Task: estimate the DFT-PBE result for Hf₂SnGeSi₄O₁₆ (P-4m2).
Answer: cell volume per atom 11 A^3/atom

Task: estimate the DFT-PBE result for beta-Nb₂N.
Answer: cell volume per atom 14 A^3/atom

In experiments on Al4Zr2C5 (R3m), the volume is 11.86 Å³/atom (diffraction).
Task: estimate the DFT-PBEsol result for Al₄Zr₂C₅ (R-3m).
Answer: cell volume per atom 12 A^3/atom

Task: estimate the DFT-PBE result for ZrTiN2 (R-3m).
Answer: cell volume per atom 11 A^3/atom